Co3(PO4)2·H2O (P21/c): calculated and measured properties

Volume: calculated: r2SCAN+U 11.15 Å³/atom | lab: 11.00 Å³/atom (150 K, diffraction)